tetragonal BaSrTi2O6 in P4/mmm / MACE-MPA-0 (machine-learned potential) / V/N 12.7 A^3/atom
tetragonal ScInAl2N4 in P4/mmm / SCAN / V/N 10.4 A^3/atom
lonsdaleite Ge / PET-OMAD-S (machine-learned potential) / V/N 22.8 A^3/atom; vs measured: Ge (Fd-3m): volume = 22.63 Å³/atom (298 K, diffraction)
monoclinic Ge3Si3N8 in Pm, +1% [001] uniaxial strain / MACE-MPA-0 (machine-learned potential) / V/N 11.6 A^3/atom